Computed values

crystal & symmetry & system & theory & remark & result & experiment \\
\hline
MgCoSiO4 & Pnma & temperature: 300 & Boltzmann equation in PET-OMat, on a structure that the potential relaxed and DFT didn't & - & share of the lattice thermal conductivity that is tunnelling between modes at 300 K by the Boltzmann equation in a learned potential 8.33 %; share of the heat-carrying phonons' scattering that is by four-phonon collisions at 300 K by the Boltzmann equation in a learned potential 7.0 %; free path beyond which half of the heat is carried at 300 K by the Boltzmann equation in a learned potential 19.4 nm; lattice thermal conductivity along a at 300 K by the Boltzmann equation in a learned potential 3.47 W/(m K); lattice thermal conductivity along b at 300 K by the Boltzmann equation in a learned potential 6.23 W/(m K); lattice thermal conductivity along c at 300 K by the Boltzmann equation in a learned potential 6.65 W/(m K) & - \\
Ca3Al2Si3O12 & Ia-3d & - & HSE06 hybrid DFT & - & calculated band gap 7.06 eV & - \\
rock-salt scandium monosulphide & - & at: L & r²SCAN, harmonic & - & lowest optical phonon at Γ (negative if imaginary) by r2SCAN 315 cm⁻¹; highest phonon at Γ without the LO shift by r2SCAN 315 cm⁻¹; lowest phonon among the waves that double the cell (negative if imaginary) by r2SCAN 64 cm⁻¹; most imaginary phonon (negative, or 0 if there is none) by r2SCAN 0 cm⁻¹; top of the phonon spectrum by r2SCAN 332 cm⁻¹; mean phonon frequency by r2SCAN 222 cm⁻¹ & - \\
TlVO$_3$ (thallium(I) metavanadate) & Pbcm & - & HSE06 hybrid DFT & - & volume 17.6 Å³ per atom & - \\
AgCd$_2$GaSe$_2$S$_2$ & Cm & temperature: 600, carriers: electrons, doping: 19 & r2SCAN meta-GGA & - & mobility of electrons at 600 K by AMSET along the second-best axis 82 cm²/(V s); share of polar phonons in the pure crystal's scattering of electrons at 600 K 95 %; rate at which polar phonons scatter electrons in the pure crystal at 600 K 99.0 per ps; mobility with 10¹⁹ electrons per cm³ at 600 K by AMSET 67 cm²/(V s); conductivity with 10¹⁹ electrons per cm³ at 600 K by AMSET 108 S/cm; peak power factor with electrons at 600 K by AMSET along the best axis 4.7 μW/(cm K²) & - \\
CuMn2O6 & P-31m & (0001) surface & r2SCAN meta-GGA & - & surface energy 0.80 J/m² & - \\
milotaite (PdSbSe) & - & - & GGA-PBEsol & - & shear modulus 37 GPa; Young's modulus 98 GPa & - \\
powellite (calcium molybdenum oxide) & - & spin-unpolarized & r²SCAN0 & - & formation energy -2.70 eV per atom & CaMoO4 (tetragonal, I41/a): formation enthalpy -1546 kJ/mol (298 K) \\
Bi$_2$Te$_2$S (100) surface & Pnma & - & r²SCAN+rVV10 & - & ionization energy 5.21 eV & - \\
Sb$_3$Te$_2$ & R-3m & - & r²SCAN+rVV10 & - & volume 30.5 Å³ per atom & - \\
BiTeI & P3m1 & - & at 0 K, r²SCAN+rVV10 & - & largest clamped Pockels coefficient r 12.42 pm/V; largest clamped n³r 414.7 pm/V; clamped n³r over the permittivity along the field in the best direction 15.91 pm/V & - \\
SrMg5Al2 & Immm & - & r2SCAN meta-GGA & - & root-mean-square Fermi velocity 7.24 10⁵ m/s; plasma frequency along a 4.49 eV; plasma frequency along b 4.57 eV; plasma frequency along c 4.49 eV & - \\
CdTe (cadmium(II) telluride) & - & - & r²SCAN+rVV10 & - & volume 34.8 Å³ per atom & volume 34.01 Å³/atom (diffraction) \\
Nd$_3$Ag$_4$Sn$_4$ & Immm & - & r2SCAN meta-GGA & - & bulk modulus 78 GPa & - \\
Y$_4$AgZn$_3$ & R-3m & - & r²SCAN+rVV10, for the best-conducting or the mean polarisation & above a zero of ε1 at 1.36 eV that is too damped to count & energy of the lowest plasmon for the best-conducting or the mean polarisation 12.46 eV & - \\
trirutile Cr$_2$WO$_6$ & - & - & r²SCAN+U & - & calculated Kane energy of the transition across the least direct gap 0.00 eV; calculated height of the onset of absorption above the band gap 0.62 eV; birefringence at 589 nm 0.136; refractive index at 589 nm 2.86 & - \\